{"compound": "L12 LaSn3", "space_group": "Pm-3m", "method": "PBE", "average DOS within approximately ±0.4 eV of the Fermi level [states/eV per atom]": 0.585, "directionally averaged bare plasma frequency [eV]": 6.803, "ρ × λ (directional average) [10⁻¹⁶ Ω m²]": 9.866}
{"compound": "hcp hafnium metal", "system": "neutral N interstitial defect, simulation box of 36 atoms", "method": "PBE", "average DOS within approximately ±0.4 eV of the Fermi level [states/eV per atom]": 0.816}
{"compound": "half-Heusler MnPtSn", "space_group": "F-43m, No. 216", "system": "substitutional Ir on the Pt site, 25% Ir doping", "method": "LDA", "average DOS within approximately ±0.4 eV of the Fermi level [states/eV per atom]": 0.666, "spin polarisation near the Fermi level [%]": -10.43, "net μ_spin per cell [μB]": 13.36, "highest spin moment of any atom [μB]": 3.324}
{"compound": "Sb2Ti3W3", "space_group": "R32, No. 155", "system": "neutral Ti-on-Sb antisite defect, simulation box of 32 atoms", "method": "r2SCAN", "average DOS within approximately ±0.4 eV of the Fermi level [states/eV per atom]": 0.616}
{"compound": "γ-pentatantalum trisilicide", "system": "neutral Ta vacancy defect (8-fold site), simulation box of 32 atoms", "method": "PBE", "average DOS within approximately ±0.4 eV of the Fermi level [states/eV per atom]": 0.662}
{"compound": "niobium indium carbide MAX phase", "space_group": "P63/mmc, No. 194", "system": "substitutional N on the C site, site fraction 1/8", "method": "r2SCAN", "average DOS within approximately ±0.4 eV of the Fermi level [states/eV per atom]": 0.439}
{"compound": "S3SeVW", "space_group": "P3m1, No. 156", "system": "substitutional Sb on the Se site, site fraction 1/4", "method": "r2SCAN", "average DOS within approximately ±0.4 eV of the Fermi level [states/eV per atom]": 0.348}
{"compound": "SSnTe", "space_group": "P3m1, No. 156", "system": "substitutional Bi on the Te site (site 2 of 2), site fraction 1/8", "method": "r2SCAN+D3(BJ)", "average DOS within approximately ±0.4 eV of the Fermi level [states/eV per atom]": 0.387}
{"compound": "Bi3Na", "space_group": "P63/mmc, No. 194", "system": "neutral Bi vacancy defect, simulation box of 24 atoms", "method": "PBEsol", "average DOS within approximately ±0.4 eV of the Fermi level [states/eV per atom]": 0.456}
{"compound": "LiMg6MnO8", "space_group": "P4/mmm, No. 123", "system": "substitutional Cl on the O site (next to 6 Mg), site fraction 1/16", "method": "PBE", "average DOS within approximately ±0.4 eV of the Fermi level [states/eV per atom]": 0.073, "spin polarisation near the Fermi level [%]": 85.40, "net μ_spin per cell [μB]": 9.005, "highest spin moment of any atom [μB]": 4.050}
{"compound": "C2TaV", "space_group": "I41/amd, No. 141", "system": "substitutional W on the Ta site, site fraction 1/8", "method": "PBEsol", "average DOS within approximately ±0.4 eV of the Fermi level [states/eV per atom]": 0.507}
{"compound": "phi-AgIn2", "space_group": "I4/mcm", "method": "r2SCAN", "average DOS within approximately ±0.4 eV of the Fermi level [states/eV per atom]": 0.397}
{"compound": "NbS3SeW", "space_group": "P3m1, No. 156", "system": "neutral S vacancy defect (site 1 of 3), simulation box of 24 atoms", "method": "vdW-DF", "remark": "doubtful", "average DOS within approximately ±0.4 eV of the Fermi level [states/eV per atom]": 0.430}
{"compound": "GeHf", "space_group": "P-3m1, No. 164", "method": "PBE", "average DOS within approximately ±0.4 eV of the Fermi level [states/eV per atom]": 0.646}
{"compound": "CoNiSi4", "space_group": "R-3m, No. 166", "system": "neutral Ni-on-Si antisite defect (10-fold site), simulation box of 24 atoms", "method": "WC", "average DOS within approximately ±0.4 eV of the Fermi level [states/eV per atom]": 0.349}
{"compound": "half-Heusler AuMnSn", "method": "r2SCAN", "average DOS within approximately ±0.4 eV of the Fermi level [states/eV per atom]": 0.280, "spin polarisation near the Fermi level [%]": 22.29, "highest spin moment of any atom [μB]": 4.141, "expt.": "ordered moment = 3.8 μB (for Mn)"}
{"compound": "NaSn5", "space_group": "P-421m", "system": "Al substituting for Sn (9-fold site), 1 in 20", "method": "AM05", "average DOS within approximately ±0.4 eV of the Fermi level [states/eV per atom]": 0.215}
{"compound": "CGe5Si2", "space_group": "P-42m, No. 111", "method": "PBE", "average DOS within approximately ±0.4 eV of the Fermi level [states/eV per atom]": 0.104, "shear modulus (VRH average) [GPa]": 55.40, "Hill Young's modulus E_H [GPa]": 135.7, "formation energy referenced to the P-43m phases of Si3Ge5 and Ge5C3 [meV per atom]": 89.27, "isotropic Poisson ratio (VRH)": 0.224, "empirically estimated Vickers hardness [GPa]": 8.366}
{"compound": "BiRuO3", "space_group": "R3c", "method": "PBEsol", "average DOS within approximately ±0.4 eV of the Fermi level [states/eV per atom]": 0.661}
{"compound": "AlGaMn2Sn2", "space_group": "P4mm, No. 99", "system": "neutral Sn vacancy defect (next to 4 Al, 1 Ga and 4 Mn), simulation box of 24 atoms", "method": "WC", "average DOS within approximately ±0.4 eV of the Fermi level [states/eV per atom]": 0.660, "spin polarisation near the Fermi level [%]": -23.87, "net μ_spin per cell [μB]": 23.04, "highest spin moment of any atom [μB]": 2.989}
{"compound": "AlB2-type niobium diboride", "space_group": "P6/mmm, No. 191", "system": "neutral N interstitial defect, simulation box of 24 atoms", "method": "r2SCAN", "average DOS within approximately ±0.4 eV of the Fermi level [states/eV per atom]": 0.304}
{"compound": "CGeSi4", "space_group": "P3m1, No. 156", "method": "LAK", "average DOS within approximately ±0.4 eV of the Fermi level [states/eV per atom]": 0.029}
{"compound": "Mo3NbS7Se", "space_group": "P3m1, No. 156", "method": "PBE", "average DOS within approximately ±0.4 eV of the Fermi level [states/eV per atom]": 0.197}
{"compound": "MoSe4Ti", "space_group": "P-6m2, No. 187", "system": "substitutional Nb on the Ti site, 25% Nb doping", "method": "optB88-vdW", "average DOS within approximately ±0.4 eV of the Fermi level [states/eV per atom]": 0.374}
{"compound": "AsC2PTe", "system": "2D form", "method": "r2SCAN", "average DOS within approximately ±0.4 eV of the Fermi level [states/eV per atom]": 0.216}
{"compound": "hcp Cd", "space_group": "P63/mmc", "system": "(10-10) surface, 5.1 Å film", "method": "WC", "average DOS within approximately ±0.4 eV of the Fermi level [states/eV per atom]": 0.388}
{"compound": "NbS4Sn", "space_group": "P2/m, No. 10", "system": "neutral Sn-on-S antisite defect (next to 2 Nb and 1 Sn), simulation box of 24 atoms", "method": "PBE+D3(BJ)", "average DOS within approximately ±0.4 eV of the Fermi level [states/eV per atom]": 0.268}
{"compound": "Ta3Al5", "space_group": "Pmmm", "system": "neutral Ta vacancy (next to 10 Al and 2 Ta), 32-atom cell", "method": "PBEsol", "average DOS within approximately ±0.4 eV of the Fermi level [states/eV per atom]": 0.458}
{"compound": "AlPPt5", "space_group": "P4/mmm, No. 123", "system": "neutral Al-on-P antisite defect, simulation box of 28 atoms", "method": "PBEsol", "average DOS within approximately ±0.4 eV of the Fermi level [states/eV per atom]": 0.267}
{"compound": "Na2OSe", "space_group": "P4/mmm, No. 123", "system": "neutral O vacancy defect, simulation box of 32 atoms", "method": "PBE", "remark": "doubtful: the average over energy may be far from the value at the Fermi level itself, and can even change the other way", "average DOS within approximately ±0.4 eV of the Fermi level [states/eV per atom]": 0.476}
{"compound": "O6ReW", "space_group": "Pmma, No. 51", "system": "substitutional F on the O site (site 5 of 5), site fraction 1/24", "method": "PW91", "remark": "doubtful", "average DOS within approximately ±0.4 eV of the Fermi level [states/eV per atom]": 0.152}
{"compound": "CuIn5O8", "space_group": "F-43m, No. 216", "system": "neutral O vacancy defect (next to 4 In), simulation box of 28 atoms", "method": "PBE", "average DOS within approximately ±0.4 eV of the Fermi level [states/eV per atom]": 0.270}